1. SbVC2, sheet: PBEsol calculated smallest direct gap 1.447 eV
2. ZrSiC2 in P63mc: GW (G₀W₀@PBEsol) calculated smallest direct gap 1.183 eV
3. MgCdHgSe3 in P3m1: GW (G₀W₀@PBE) calculated smallest direct gap 0.764 eV
4. 2H-WSe2 in P63/mmc, -3.6% biaxial strain in the (0001) plane, other dimensions held: PBE0@PBE calculated smallest direct gap 2.744 eV; vs observed: WSe2 (P63/mmc): smallest direct gap 1.69 eV (as the energy of the A exciton, extrapolated to 0 K, by reflectance contrast spectroscopy, on a flake 20 nm thick)
5. ordered Sn0.1Si0.4Ge0.5 in I-4m2: PBEsol calculated smallest direct gap 0.253 eV
6. TiSiO4 in Cmmm, +1% biaxial strain in the (010) plane: PBE0 calculated smallest direct gap 3.421 eV
7. Rb2BrI in P4/mmm, on the lattice of Cs2BrI: HSE06 calculated smallest direct gap 4.725 eV
8. GeSi5N8 in Pm: rev-vdW-DF2 calculated smallest direct gap 4.256 eV
9. AlIn2Ga3As6 in P31m, +3% shear strain between [11-20] and [0001]: HSE06 (remark: doubtful: the step to a band edge, which was taken from another method's bands, may not hold here) calculated smallest direct gap 0.875 eV
10. MgSrO4 in I422: HSE06 calculated smallest direct gap 4.763 eV
11. In2ClI in Amm2: HSE06@PBE calculated smallest direct gap 1.678 eV
12. CdAlTlTe4 in I-4: HSE06@PBE calculated smallest direct gap 1.168 eV
13. Mg2Cd3HgTe6 in Cm: HSE06@PBE calculated smallest direct gap 1.476 eV
14. Sn2Sb2O7 in P2_1/c: HSE06@PBE calculated smallest direct gap 2.919 eV
15. Li7Cu2N3 in R-3m: PBE (remark: doubtful: the gap is so narrow that the bands may be crossed or inverted) calculated smallest direct gap 0.592 eV
16. BScN2 in P-4m2: PW91 calculated smallest direct gap 0.620 eV
17. 1T-SnSe2 in P-3m1: vdW-DF-C09 (remark: doubtful: the gap is so narrow that the bands may be crossed or inverted) calculated smallest direct gap 0.271 eV; vs observed: smallest direct gap 1.62 eV (optical measurement)
18. zinc-blende CuCl in F-43m, started as zinc blende: GFN1-xTB (tight binding) calculated smallest direct gap 1.755 eV; vs observed: band gap 3.4 eV (direct)
19. ordered Sc0.6Al0.4N in R-3m, -4.5% biaxial strain in the (0001) plane: AM05 (remark: doubtful: the gap is so narrow that the bands may be crossed or inverted) calculated smallest direct gap 0.960 eV
20. ordered ZrS1.8Se0.2 in P3m1, on the lattice of Sn5S9Se: PBE+D3(BJ) calculated smallest direct gap 1.012 eV
21. Al3InN4 in Pm-3m, at 3 GPa: r2SCAN calculated smallest direct gap 4.308 eV
22. MgCdTe2 in P-4m2, -0.8% uniaxial strain along [001]: HSE06@PBE calculated smallest direct gap 2.098 eV
23. ordered Hf0.75Zr0.25O2 in P-4m2: GW (G₀W₀@PBE) calculated smallest direct gap 6.015 eV
24. HfSnS4 in P3m1, +1% biaxial strain in the (0001) plane: GW (G₀W₀@LDA) calculated smallest direct gap 2.630 eV
25. InPS4 in I-4, +3% uniaxial strain along [100]: HSE06@PBE calculated smallest direct gap 3.436 eV; vs observed: unstrained InPS4 (I-4): band gap 3.44 eV
26. ordered Hf0.5Zr0.5GeO4 in I-4, -1.5% biaxial strain in the (001) plane: PBE calculated smallest direct gap 4.290 eV
27. KMgBi in P4/nmm: r2SCAN0 calculated smallest direct gap 1.871 eV; vs observed: band gap 0.02 eV (single crystal, 5.2 K, scanning tunnelling spectroscopy)
28. YSc2In2N5 in Cm, -1% biaxial strain in the (001) plane: PBE calculated smallest direct gap 1.427 eV
29. ordered CaZr0.5Ti0.5O3 in Amm2, on the lattice of Pb2ZrTiO6: HSE06 calculated smallest direct gap 4.457 eV
30. CdSn3S2Se2 in R-3m, +1% biaxial strain in the (0001) plane: SCAN (remark: doubtful: the gap is so narrow that the bands may be crossed or inverted) calculated smallest direct gap 0.108 eV
31. LaPbAlZrO6 in F-43m: LAK calculated smallest direct gap 3.990 eV
32. ZrSn3S4Se4 in P3m1, -1.2% biaxial strain in the (0001) plane: LAK calculated smallest direct gap 1.444 eV